Task: estimate the HSE06 result for Cs3HgCl5 (cesium mercury chloride) (I4/mcm, No. 140).
Answer: calculated least direct gap 4.05 eV

Task: estimate the r2SCAN+U result for FeHfO3 (iron hafnium oxide) (Cmcm, No. 63).
Answer: calculated least direct gap 3.18 eV

Task: estimate the HSE06 result for Pb2RuI6 (P21/c).
Answer: calculated least direct gap 2.21 eV

Task: estimate the HSE06 result for intermetallic KMgBi (P4/nmm, No. 129).
Answer: calculated least direct gap 1.05 eV
In experiments on KMgBi (P4/nmm), the band gap is 0.02 eV (single crystal, 5.2 K, scanning tunnelling spectroscopy).

Task: estimate the r2SCAN+rVV10 result for CuAuIn2Te4 (copper gold indium telluride) (P-42m, No. 111).
Answer: calculated least direct gap 0.72 eV

Q: What does HSE06 give for LiBeAsO3 (P-1, No. 2)?
A: The calculated least direct gap is 5.77 eV, the density is 3.08 g/cm³ and the energy above competing phases is 22 meV/atom.

Task: estimate the HSE06 result for Ba3PtSe5 (barium platinum selenide) (P6_3/mcm, No. 193).
Answer: calculated least direct gap 0.69 eV

Task: estimate the r²SCAN result for CsLiSO4 (F-43m, No. 216).
Answer: calculated least direct gap 6.01 eV

Q: What does r2SCAN+U give for Li4Cr3VO8 (C2/m)?
A: The calculated least direct gap is 1.58 eV.

Q: What does HSE06 give for CaLaAlO4 (I4mm)?
A: The calculated least direct gap is 4.93 eV.

Q: What does HSE06 give for LuOCl (R-3m, No. 166)?
A: The calculated least direct gap is 6.35 eV.

Q: What does r2SCAN+rVV10 give for Sb2O3 (P321, No. 150)?
A: The calculated least direct gap is 3.63 eV.
Experiment gives Sb2O3 (Pccn) an optical gap of 3.32 eV (taking the transition as direct, at an unstated temperature, by diffuse reflectance, on a powder).

Task: estimate the r2SCAN+rVV10 result for TlSbO4 (I4_1md, No. 109).
Answer: calculated least direct gap 0.24 eV

Task: estimate the r2SCAN+U result for CsFeO4 (P-1).
Answer: calculated least direct gap 1.02 eV

Q: What does r2SCANh give for BaAl4Se7 (barium aluminum selenide) (Pc, No. 7)?
A: The calculated least direct gap is 3.54 eV, the density is 4.14 g/cm³ and the energy above competing phases is 16 meV/atom.

Task: estimate the HSE06 result for SiB2O5 (C2).
Answer: calculated least direct gap 7.81 eV, density 1.84 g/cm³ and energy above competing phases 10 meV/atom

Q: What does HSE06 give for ZnCoO2 (zinc cobalt oxide) (P3m1, No. 156)?
A: The calculated least direct gap is 2.26 eV.

Q: What does HSE06 give for LiCuSe (lithium copper selenide) (F-43m, No. 216)?
A: The calculated least direct gap is 1.77 eV.

Task: estimate the HSE06 result for Na2Hg3O4 (sodium mercury oxide) (C2/m, No. 12).
Answer: calculated least direct gap 3.14 eV

Task: estimate the HSE06 result for scheelite-type NaReO4.
Answer: calculated least direct gap 4.98 eV

Task: estimate the r²SCAN result for Li2ReO3 (lithium rhenium oxide) (C2/m, No. 12).
Answer: calculated least direct gap 1.11 eV

Q: What does r²SCAN give for LaCoO3 (lanthanum cobalt oxide) (Pnma, No. 62)?
A: The calculated least direct gap is 0.57 eV.
When LaCoO3 (R-3c) is measured, the band gap is 0.3 eV.

Task: estimate the HSE06 result for ThGeTe4 (Cmc2_1, No. 36).
Answer: calculated least direct gap 1.22 eV

Q: What does HSE06 give for RbLa3O5 (R3m)?
A: The calculated least direct gap is 4.66 eV.